According to r2SCAN+D3(BJ)-ATM, SnZnTi [P63/mmc, #194] has a cell volume per atom of 17.6 Å³ per atom. According to r2SCAN+SOC, Ba2PtHgN [P4/mmm] has a cell volume per atom of 26.4 Å³ per atom. At the HSE06 level, In2O3 (indium oxide) [Cmc21, #36] shows a cell volume per atom of 19.6 Å³ per atom. Experiment gives In2O3 (R-3c) a volume of 12.61 Å³/atom (diffraction). According to PET-OMat-S (machine-learned potential), Cu5AgNi2 [C2/m, #12] (+2% biaxial strain in the (010) plane) has a cell volume per atom of 12.6 Å³ per atom.